| Formula | Symmetry | Case | experiment | Method | Remark | Result |
|---|---|---|---|---|---|---|
| ZrNCl | R-3m | sheet, 2 layers | - | PET-OMat-S+D3(BJ) (machine-learned potential) | - | cleavage energy Ecl 0.29 J/m² |
| B2 RhAl | Pm-3m | (110) surface, 10.6 Å film | - | optB88-vdW | - | workfunction 5.07 eV |
| calcium sulphate | F-43m | - | - | PBE | - | lattice parameter along the a axis 8.535 angstrom |
| Hf1 N2 Zr1 | Pmma | O_{N} (next to 4 Hf and 2 Zr), 1 out of 16 | - | PBE | - | density of states within about 0.4 eV of the Fermi energy 0.250 states/eV per atom |
| Re1 Si1 Ti1 | P-62m | V_{Si}[0] (6-fold site), 27-atom host supercell | - | AM05 | - | density of states within about 0.4 eV of the Fermi energy 0.582 states/eV per atom |
| Pb3 S2 Se1 | C2/m | - | - | PBEsol | - | G_VRH 31.91 GPa; Hill Young's modulus EH 80.88 GPa; Voigt-Reuss-Hill Poisson ratio ν_VRH 0.267 |
| marcasite-type ruthenium diantimonide | - | (100) facet, thickness t = 15.0 Å | - | HSE06 | doubtful: the step to a band edge, which was taken from another method's bands, may not hold here | workfunction 4.82 eV |
| Ag1 Al3 La1 | I4mm | - | - | PBE+D3(BJ) | - | density of states within about 0.4 eV of the Fermi energy 0.312 states/eV per atom |
| beta-molybdenum ditelluride | - | - | - | PBE+D3(BJ) | - | mean layer spacing 6.584 angstrom |
| As3 In4 P1 | P-43m | - | - | PBE+D3(BJ) | - | V/N 28.0 A^3/atom |
| aluminium niobate | Pnc2 | (010) facet, thickness t = 9.2 Å | - | r2SCAN | - | electron affinity (EA) 4.36 eV |
| GaAl5As6 | C2/m | (100) surface, 6.7 Å film | - | r2SCAN | - | theoretical band gap Eg 0.00 eV |
| C2 Hf1 Ta1 | P4/mmm | - | - | WC | - | density of states within about 0.4 eV of the Fermi energy 0.246 states/eV per atom |
| hafnium orthosilicate | Cmmm | - | HfSiO4 (I41/amd): volume = 10.73 Å³/atom (diffraction) | PBEsol | - | V/N 10.2 A^3/atom |
| Ge1 O8 Si1 Sn2 | Pm | V_{O}[0] (site 2 of 8), 48-atom host supercell | - | PBEsol | - | average outward movement of the atoms coordinating the defect site 0.039 angstrom; largest displacement of a host atom 0.294 angstrom |
| Hf1 N4 Nb2 Ta1 | P3m1 | (11-20) facet, thickness t = 6.0 Å | - | r2SCAN | doubtful: it includes the strain energy of another functional's geometry | surface energy 2.61 J/m² |
| Cd1 S2 Zn1 | P3m1 | V_{Zn}[0], 36-atom host supercell | - | PBE | - | average outward movement of the atoms coordinating the defect site 0.061 angstrom; largest displacement of a host atom 0.221 angstrom |
| Pt1 S1 Se1 | P3m1 | - | - | HSE06 | - | theoretical max. energy gap near EF 0.520 eV; theoretical E_LUMO − E_HOMO 0.520 eV |
| Cd1 Se4 Zn3 | P-43m | - | - | PBEsol | - | incompressibility 69 GPa |
| In4Sn3Pb | I-42m | - | - | PBEsol | - | V/N 27.1 A^3/atom |
| In3 Mg1 Pt2 | R3m | Au_{Pt} (next to 5 In and 3 Mg), 1 out of 8 | - | PBEsol | - | density of states within about 0.4 eV of the Fermi energy 0.384 states/eV per atom |
| Al2 Ga1 In1 Sb4 | P-4m2 | Ge_{Al}, 1 out of 8 | - | PBE | - | theoretical E_LUMO − E_HOMO 0.000 eV |
| Co1 La1 Si1 | P4/nmm | (100) facet, thickness t = 6.0 Å | - | LDA | - | density of states within about 0.2 eV of the Fermi energy 0.885 states/eV per atom |
| Mg2 O6 Si1 Ti1 | R3 | Mg_{Ti}[0], 40-atom host supercell | - | r2SCAN | - | total spin magnetic moment of the cell 1.999 μB; maximum local spin moment 0.257 μB |